DFT results

SevenNet-l3i5 (machine-learned potential) predicts that niobium molybdenum nitride (NbMoN2) (P-6m2, #187) has a cell volume per atom of 10.6 Å³/atom. DFT (LDA) predicts that Sc2Ge2Se5 (P-3m1, #164) has a cell volume per atom of 22.2 Å³/atom. PET-MAD-S 1.6 (machine-learned potential) predicts that ordered Sn0.6Ge0.4 (P4/mbm, #127) has a cell volume per atom of 24.1 Å³/atom. PET-MAD-S 1.6 (machine-learned potential) gives gallium phosphide (GaP) a cell volume per atom of 20.2 Å³/atom. When GaP (F-43m) is measured, the volume is 20.24 Å³/atom (diffraction). DFT-PBEsol predicts that AlFeCoNi (I4/mmm) has a cell volume per atom of 11.2 Å³/atom. DFT-r2SCAN gives ordered Ge0.8Sn0.1Si0.1 (Cm, #8) a cell volume per atom of 23.6 Å³/atom. optB88-vdW predicts that SnSb2Te4 (R-3m) has a cell volume per atom of 34.6 Å³/atom. Measurements on it find a volume of 31.94 Å³/atom (diffraction). AM05 predicts that Mg4SSeTe2 (Pm, #6) has a cell volume per atom of 29.4 Å³/atom. PET-MAD-S 1.6 (machine-learned potential) predicts that intermetallic LiSc2Ga2 (P4/mbm, #127) has a cell volume per atom of 19.4 Å³/atom. PBE+D3(BJ) gives WSeTe (R3m) a cell volume per atom of 22.0 Å³/atom. PET-OMAD-S (machine-learned potential) predicts that HgIn2S4 thiospinel has a cell volume per atom of 23.0 Å³/atom. Experiment gives it a volume of 22.57 Å³/atom (diffraction). SevenNet-0 (machine-learned potential) gives CoNiPd2Ge2Si2 (Pm, #6) a cell volume per atom of 14.1 Å³/atom. PET-OMAD-S (machine-learned potential) predicts that scandium indium nitride (Sc5InN6) (P2/m, #10) has a cell volume per atom of 11.4 Å³/atom. DFT-PBEsol gives Ba2Sn2Hf3ZrO12 (Cm, #8) a cell volume per atom of 14.3 Å³/atom. PET-OMat-S (machine-learned potential) gives B6N3As2P (P31m) a cell volume per atom of 9.5 Å³/atom. CHGNet 0.3.0 (machine-learned potential) predicts that wurtzite AlSb (P63mc, #186) has a cell volume per atom of 30.0 Å³/atom. As measured, AlSb (F-43m) has a volume of 28.86 Å³/atom (diffraction). SevenNet-0 (machine-learned potential) predicts that iridium oxide (IrO2) (P42/mnm, #136) has a cell volume per atom of 11.0 Å³/atom. When IrO2 (P42/mnm) is measured, the volume is 10.68 Å³/atom (diffraction). DFT-PBEsol gives Si4GeC2Sn (P3m1, #156) a cell volume per atom of 16.5 Å³/atom. PET-OMat-S (machine-learned potential) predicts that Li2PbGeS4 (I-42m, #121) has a cell volume per atom of 21.4 Å³/atom. DFT-r2SCAN predicts that GeSnSi2O8 (P2/m, #10) has a cell volume per atom of 9.2 Å³/atom. DFT-PBE gives intermetallic Ir2Ni (P-3m1, #164) a cell volume per atom of 13.5 Å³/atom. PBEsol+D3(BJ) gives monoclinic KO3Cl a cell volume per atom of 16.0 Å³/atom. In experiments on it, the volume is 17.05 Å³/atom (diffraction). vdW-DF-cx predicts that Si-II has a cell volume per atom of 15.5 Å³/atom. Experiment gives Si (Fd-3m) a volume of 20.02 Å³/atom (diffraction). DFT-PBE gives Si3C5 (P-43m) a cell volume per atom of 9.3 Å³/atom.